Simulation summary

- Zr4N2O5 (space group I4cm), under biaxial strain of +2% in the (110) plane, other dimensions fixed: PBEsol total (electronic + ionic) dielectric constant 33.0
- rock-salt potassium bromide, +3% axial strain along [111] at fixed cross-section: PBEsol total (electronic + ionic) dielectric constant 5.7 [measured: unstrained KBr (Fm-3m): static permittivity = 4.8 (298 K, at 2 MHz)]
- titanium platinum nickel germanide Ti2PtNiGe2 (space group R3m): PBEsol (remark: doubtful) total (electronic + ionic) dielectric constant 26.6
- Rb2Sn2O3 (space group R-3m), +1.2% shear strain between [1-100] and [0001]: PBEsol (remark: doubtful) total (electronic + ionic) dielectric constant 10.5
- ferroelectric lithium niobate: PBEsol total (electronic + ionic) dielectric constant 38.6 [measured: static permittivity = 28 (single crystal, along polar axis)]
- willemite-II silicon nitride: PBEsol total (electronic + ionic) dielectric constant 9.5 [measured: Si3N4 (phase not stated): static permittivity = 7 (microwave)]
- monoclinic cadmium metasilicate, [010] axis strained uniaxially by +1%: PBEsol total (electronic + ionic) dielectric constant 9.1
- CsScH2P2O8 (space group P21/c), +4.5% axial strain along [100] at fixed cross-section: r2SCAN total (electronic + ionic) dielectric constant 8.9
- sodium aluminum hydride Na2AlH5 (space group P4/mmm): N12 total (electronic + ionic) dielectric constant 10.9
- alpha-lithium nitride, under biaxial strain of +2.4% in the (0001) plane, other dimensions fixed: PBEsol (remark: doubtful) total (electronic + ionic) dielectric constant 11.9 [measured: unstrained Li3N (P6/mmm): static permittivity = 10.5 (in the basal plane, infrared reflectivity)]
- cesium strontium cadmium antimonide Cs2SrCdSb2 (space group P-4m2): PBEsol (remark: doubtful) total (electronic + ionic) dielectric constant 15.0
- Na2InAlTe4 (space group I-4): PBEsol total (electronic + ionic) dielectric constant 9.3
- NaBeAs (space group P63/mmc), +1% biaxial strain in the (10-10) plane: r2SCAN total (electronic + ionic) dielectric constant 11.1
- YTa7O19 (yttrium heptatantalate) (space group P-6c2), +0.5% equibiaxial strain in (0001): r2SCAN total (electronic + ionic) dielectric constant 40.1
- Sc4AlSiNO8 (space group P21/c): r2SCAN total (electronic + ionic) dielectric constant 17.6
- rutile germanium dioxide: PBEsol total (electronic + ionic) dielectric constant 13.9 [measured: static permittivity = 14.5 (single crystal, in the basal plane, infrared reflectance)]
- LiCaBN2 (space group I-4m2): AM05+U total (electronic + ionic) dielectric constant 11.2
- ordered Ge0.5Si0.5O2 (space group P-421m), -1.6% equibiaxial strain in (100): PBEsol total (electronic + ionic) dielectric constant 12.2
- Li2HfF6 (space group P-31m), at 3 GPa: PBEsol total (electronic + ionic) dielectric constant 8.7
- K2ZnH4 (potassium tetrahydridozincate) (space group I4/mmm): PBEsol total (electronic + ionic) dielectric constant 29.9
- Zr2N2O (space group Cmc21), at the lattice parameters of Ti2N2O: PBEsol (remark: doubtful) total (electronic + ionic) dielectric constant 25.8
- beryllium copper gallium telluride Be2CuGaTe4 (space group I-42m): PBEsol total (electronic + ionic) dielectric constant 11.4
- rhombohedral BaTiO3 (space group R3m): r2SCAN (remark: doubtful: two programs disagree under PBEsol) total (electronic + ionic) dielectric constant 38.6 [measured: static permittivity = 500 (trigonal, 173 to 203 K, approximate, below 1e8 Hz)]
- BeCd3TeS3 (space group Amm2): PBEsol (remark: doubtful) total (electronic + ionic) dielectric constant 10.1